Simulation summary

crystal, space group, case, experimental value, functional, volume per atom [Å³/atom]
CoPd2PtTe6, R-3, at 1 GPa, -, MACE-MPA-0 (machine-learned potential), 23
La4In2O, "I4/mmm, tetragonal", -, -, PBEsol, 29
RuSn2, Fm-3m, -, RuSn2 (I4/mcm): volume = 19.37 Å³/atom (diffraction), r2SCAN, 21
C12H12N2Te2, "P-1, triclinic", under 1 GPa, "C12H12N2Te2 (P-1) at ambient pressure: volume = 11.63 Å³/atom (93 K, diffraction)", rVV10, 11
PtNi3S6, R3, -, -, PET-OMat-S (machine-learned potential), 16
open-framework Si (Si24), -, -0.8% uniaxial deformation along [001], unstrained Si (Fd-3m): volume = 20.02 Å³/atom (diffraction), modified Tersoff (force field), 22
η-AuSn4, "Ccce, orthorhombic", +3.6% uniaxial deformation along [100], unstrained AuSn4 (Aea2): volume = 24.84 Å³/atom (diffraction), PBEsol, 25
SmB5C, "P4mm, tetragonal", under biaxial strain of +1% in the (001) plane, -, SevenNet-l3i5 (machine-learned potential), 10
Ba3RuFe2O9, "P-3m1, trigonal", -, -, HSE06, 13
SrMgSi, Pnma, +1% uniaxial strain along [100], -, PET-MAD-S 1.6 (machine-learned potential), 26
V8CrMo3, "C2/m, monoclinic", -, -, r2SCAN, 14
Ge3Se4, "C2/m, monoclinic", -, -, MACE-MPA-0 (machine-learned potential), 24